Compound	Symmetry	System	measured	Method	Volume [Å3/atom]
ordered In0.5Ga0.5N	#156	+3% axial strain in the [11-20] direction	-	MACE-MPA-0 (machine-learned potential)	14.1
Na3ClI2	#164	-1.5% equibiaxial strain in (0001)	-	SevenNet-0 (machine-learned potential)	30.0
TiCd	#166	-	TiCd (P4/nmm): volume 18.88 Å³/atom (diffraction)	r²SCAN	18.8
Pb2NbTiO6	#123	+3.6% equibiaxial strain in (110)	-	MS2	13.3